DFT results

ordered CdSe0.2Te0.8 (R3m, rhombohedral); SevenNet-0 (machine-learned potential); formation energy -0.5 eV per atom
Hg4TiGeSe8 (C2, monoclinic); PBE0 (remark: doubtful: it includes the strain energy of another functional's geometry); Hg2GeSe4–Hg2TiSe4 mixing energy (I-4 endmembers as reference) 0.642 meV/atom
zinc-blende GaN (F-43m), (110) surface, 4.9 Å film; Tersoff (force field); γ_surf 2.2 J m⁻²
Li2Ga2Se3S(010) slab (Cm, monoclinic), d_slab = 3.9 Å; DFT (PBEsol); ionization potential (IP) 6.3 eV
Sb2S3 (R-3m), sheet, 3 layers; r2SCAN+D4; electron affinity χ 5.0 eV
TiO, (10-11)-oriented film, approx. thickness 7 Å, N instead of the outermost O; r2SCAN meta-GGA; electron work function 3.7 eV
Ba3SiO5 (I4/mcm, tetragonal); DFT (PBEsol); cell volume per atom 16 Å³/atom; vs experimental value: volume 16.62 Å³/atom (diffraction)
VSiC2 (P3m1, trigonal), neutral silicon vacancy defect (site 1 of 2), 32-atom supercell, referenced to the pure elements; r2SCAN meta-GGA; ΔEf 6.2 eV
ordered In0.5Ga0.5S (R3m, rhombohedral), 2D sheet, N = 2 layers; PBE+D3(BJ); computed energy gap 1.4 eV
Zn3Al5 (P2/m, monoclinic), zinc-site magnesium (next to 8 Al and 4 Zn), site fraction 1/12; r2SCAN meta-GGA; unit cell dimension a 4.794 Å; unit cell dimension b 2.816 Å; c lattice constant 9.271 Å; average nearest-neighbor distance at the 12-coordinate dopant site 2.838 Å; change in average atomic volume 1.317 %
InSbTe3 (R3m, rhombohedral), 2D sheet, N = 3 layers; optB88-vdW (remark: doubtful); electron work function 4.7 eV
ordered KBr0.5I0.5(110) slab (P4/mmm, tetragonal), d_slab = 14.8 Å; PBE+rVV10L (remark: doubtful: it includes the strain energy of another functional's geometry); γ_surf 0.2 J m⁻²
RhPd2, (0001)-oriented film, ~14 Å thick ({111} of the parent cubic lattice), outermost Pd replaced by Cu; DFT (PBEsol) (remark: doubtful: the smearing may have much effect on the result); DOS near EF (about ±0.2 eV) 1.831 states/eV per atom; maximum atom-resolved spin moment 0.000 μ_B
Ni2MnSi (Fm-3m); SCAN; DOS near EF (about ±0.4 eV) 0.554 states/eV per atom; spin polarization P close to the Fermi level -28.90 %; maximum atom-resolved spin moment 3.651 μ_B
Sn3S2O4, 2D sheet; DFT (PBEsol); average nearest-neighbor distance 2.197 Å; vertical distance between the top and bottom atoms 3.212 Å; unit cell dimension a 5.754 Å; unit cell dimension b 9.926 Å; average distance d_avg from O to the 3 nearest atoms 2.108 Å
ordered Sn0.5Si2.5C(010) slab (Cm, monoclinic), d_slab = 3.6 Å; DFT (PBE); electron affinity χ 4.1 eV
half-Heusler MnPtSn (F-43m, cubic), platinum-site iridium, dopant: Ir, 12.5%; DFT (PBEsol); DOS near EF (about ±0.4 eV) 0.620 states/eV per atom; spin polarization P close to the Fermi level -13.35 %; total spin magnetic moment of the cell 28.17 μ_B; maximum atom-resolved spin moment 3.615 μ_B
In4GaAlAs6 (Cm); PET-OMAD-S (machine-learned potential); Debye temperature (elastic) 255.8 K
δ-AuSn(10-10) slab, d_slab = 15.0 Å; DFT-LDA; DOS near EF (about ±0.2 eV) 0.425 states/eV per atom
InGaAlN3(11-20) slab (P3m1, trigonal), d_slab = 9.9 Å; DFT-LDA (remark: doubtful: it includes the strain energy of another functional's geometry); γ_surf 1.7 J m⁻²
L10 PdZn(101) slab, d_slab = 13.3 Å; DFT-LDA; DOS near EF (about ±0.2 eV) 0.293 states/eV per atom
ordered CdS0.5Se0.5 (P3m1, trigonal); PBE0@PBE; computed maximum gap around the Fermi energy 2.253 eV; computed HOMO-LUMO energy gap ΔEHL 2.253 eV
FeS (P4/nmm, tetragonal); DFT-LDA; computed energy gap 0.0 eV; vs experimental value: FeS (hexagonal troilite, P-62c): band gap 0.04 eV
Mn2ZnAl (P4/mmm), (110) surface, 7.7 Å film; DFT (PBEsol); electron work function 4.4 eV
WMoSSe3 (Cm, monoclinic), 2D sheet, thickness 1 layer; r2SCAN+D3(BJ); formation energy -0.7 eV per atom
Si8C7Ge (Pm, monoclinic), carbon-site arsenic (site 5 of 7), dopant: As, 7.14%; DFT (PBEsol); unit cell dimension a 5.519 Å; unit cell dimension b 3.161 Å; c lattice constant 11.01 Å; average nearest-neighbor distance at the 4-coordinate dopant site 2.328 Å; change in average atomic volume 3.720 %
LiF, (001) film, about 10 Å thick; HSE06@PBE; computed minimum direct energy gap 8.836 eV
MgPb4SnS6 (P2/m, monoclinic); DFT (PBEsol) (remark: doubtful: it includes the strain energy of another functional's geometry); formation energy -0.7 eV per atom
Ga4Al3As7 (Cm, monoclinic), neutral aluminum vacancy defect (site 1 of 3), supercell of 42 atoms; HSE03; computed maximum gap around the Fermi energy 0.737 eV; computed HOMO-LUMO energy gap ΔEHL 0.000 eV; maximum atom-resolved spin moment 0.254 μ_B
LiAg2Cd (P4/mmm); DFT (PBEsol); formation energy -0.1 eV per atom
IrGe, (001)-oriented film, ≈9-Å-thick layer; rSCAN; DOS near EF (about ±0.2 eV) 0.414 states/eV per atom
BeFeNiSi (F-43m, cubic); DFT (PBE); DOS near EF (about ±0.2 eV) 0.493 states/eV per atom; average Fermi velocity 2.912 10⁵ m/s